We ran hybrid DFT (HSE06) on tetragonal LaSi2TaO8 [I-4m2, #119] and found that its calculated minimum direct band gap is 4.666 eV.

We ran PET-OMAD-S (machine-learned potential) on cubic perovskite lead metastannate and found that its frequency of the lowest Γ-point optical mode (negative values denote imaginary frequencies) is -119.1 cm⁻¹.

When monoclinic YScSi2O7 [C2, #5] (+2% biaxial strain in the (010) plane) is calculated with DFT (PBE), the calculated minimum direct band gap is 5.026 eV.

As measured, SnO2 (P42/mnm) has a volume of 11.91 Å³/atom (diffraction). When alpha-PbO2-type tin dioxide is calculated with optB86b-vdW, the volume is 12.1 Å3/atom.

When tetragonal YSi2TaO8 [I-4m2, #119] (+2% uniaxial strain along [100], other dimensions held) is calculated with DFT (PBE), the strain energy is 4.575 meV per atom and the uniaxial stress σ (positive in tension) is 6.676 GPa.

We ran DFT (PBE) on hexagonal Ti9V4Si [P6_3/mmc, #194] and found that its net magnetization is 0.00 μ_B/atom.

When LiCa3MgB3N6 [R-3m] (+3.6% biaxial strain in the (0001) plane) is calculated with DFT (r2SCAN), the calculated minimum direct band gap is 3.001 eV.

When rhombohedral Sc2YAlO6 [R3, #146] is calculated with hybrid DFT (HSE06), the calculated band-gap energy is 6.20 eV.

Experimentally, SbNbO4 (stibiocolumbite, Pna21) has a refractive index of 2.46 (at 589 nm, greatest principal value). We ran DFT (PBEsol) on triclinic SbNbO4 [P-1, #2] (remark: doubtful: it relaxed to a cell whose proportions differ from the given one's by over 8%) and found that its frequency of the lowest Γ-point optical mode (negative values denote imaginary frequencies) is 51.39 cm⁻¹, its orientationally averaged electronic relative permittivity εr,∞ is 6.168 and its direction-averaged n(0) is 2.483.

When tetragonal La2ReO5 [I4/m, #87] (-1% uniaxial strain along [110]) is calculated with DFT (PBEsol), the volume is 14.7 Å3/atom.

When orthorhombic BaInO2I [Cmcm, #63] is calculated with r2SCAN+D3(BJ), the E_form is -2.14 eV atom⁻¹.

We ran PBE0@PBE on GaAlN2 [P3m1] and found that its calculated band-gap energy is 4.64 eV.

When cubic Mg3ZnO4 [Pm-3m, #221] is calculated with DFT (PBEsol), the frequency of the lowest Γ-point optical mode (negative values denote imaginary frequencies) is 182.2 cm⁻¹, the orientationally averaged electronic relative permittivity εr,∞ is 3.713, the direction-averaged n(0) is 1.927 and the Δn (ne − no) is 0.000.

We ran DFT (PBE) on a sheet of Au3Ga3Se4Te2 (on the lattice of In3Ga3Se4Te2) and found that its calculated band-gap energy is 0.00 eV.

When Ni3Cu3Sn2 [R-3m] is calculated with PET-OMat-S (machine-learned potential), the elastic modulus C11 is 218.9 GPa, the elastic modulus C12 is 113.1 GPa, the elastic modulus C13 is 87.50 GPa, the elastic modulus C33 is 231.9 GPa and the elastic modulus C44 is 27.36 GPa.

We ran r2SCAN+D3(BJ) on trigonal Al4Se3S [P3m1, #156] and found that its CBM effective mass is 0.74 m₀.